Calculated properties

PBE+D3(BJ) run on Al₃PAs₂ in P3m1, -0.5% biaxial strain in the (0001) plane finished: cell volume per atom = 21.8 Å^3/atom
r2SCAN+D3(BJ) run on sulfur in P3₂21 finished: cell volume per atom = 23.8 Å^3/atom [experiment: S (Fddd): volume = 26.15 Å³/atom (293 K, diffraction)]
MACE-MPA-0 (machine-learned potential) run on InGaP2 in P3m1 finished: cell volume per atom = 23.8 Å^3/atom
GGA-PBE run on Ge₄SeS₃ in Pm finished: cell volume per atom = 21.5 Å^3/atom
GGA-PBEsol run on Sc3BN4 in R-3m finished: cell volume per atom = 9.7 Å^3/atom
MACE-MPA-0 (machine-learned potential) run on Ga2B2PSb3 in R3m finished: cell volume per atom = 21.5 Å^3/atom
revPBE run on zinc-blende SiSn, +1% uniaxial strain along [111] finished: cell volume per atom = 28.7 Å^3/atom
PET-OMat-S (machine-learned potential) run on BaMnPb₂ in I4/mmm (remark: not the ground state) finished: cell volume per atom = 33.8 Å^3/atom
GGA-PBE run on TiTaMn₄ in C2/m finished: cell volume per atom = 12.9 Å^3/atom
GGA-PBE run on rock-salt tantalum carbide finished: cell volume per atom = 11.2 Å^3/atom [experiment: volume = 11.04 Å³/atom (diffraction)]
GGA-PBEsol run on FeGe2 in Fmmm, -1% biaxial strain in the (001) plane finished: cell volume per atom = 13.6 Å^3/atom
AM05 run on bcc molybdenum finished: cell volume per atom = 15.3 Å^3/atom [experiment: volume = 15.58 Å³/atom (diffraction)]
PET-MAD-S 1.6 (machine-learned potential) run on ZrTiV₄Si₁₂ in P2 finished: cell volume per atom = 13.3 Å^3/atom
AM05 run on NaBiZr₂O₆ in Fm3̄m finished: cell volume per atom = 13.9 Å^3/atom
GGA-PBEsol run on SnSi₂O₆ in C222 finished: cell volume per atom = 16.3 Å^3/atom
PBE+D3(BJ) run on TaMoS₂Se₂ in P3m1, -1.5% biaxial strain in the (0001) plane finished: cell volume per atom = 18.8 Å^3/atom
GGA-PBE run on GeSi₅ in P3m1, at 4 GPa finished: cell volume per atom = 20.0 Å^3/atom
GGA-PBE run on KLaRu2Se6 in P4/mmm finished: cell volume per atom = 24.2 Å^3/atom
LDA run on BO₂N in Pmm2 (remark: doubtful: it relaxed to a cell whose proportions differ from the given one's by over 8%) finished: cell volume per atom = 8.3 Å^3/atom
vdW-DF2 run on Mn2PdCdSb2 in Pm (remark: doubtful: the cells may differ in a second way, such as a distortion that only some of them made, so their differences needn't come from the stated change) finished: cell volume per atom = 23.9 Å^3/atom
SevenNet-0 (machine-learned potential) run on FeCo₄Ni in P3m1, +0.5% biaxial strain in the (0001) plane finished: cell volume per atom = 11.0 Å^3/atom
r²SCAN run on Si₅C₄Ge in P3m1, at 16 GPa finished: cell volume per atom = 10.9 Å^3/atom
PET-OMat-S (machine-learned potential) run on Ti₃Bi in P6₃/mmc finished: cell volume per atom = 18.9 Å^3/atom
LDA run on zinc silicon nitride in P3m1, at 5 GPa finished: cell volume per atom = 9.9 Å^3/atom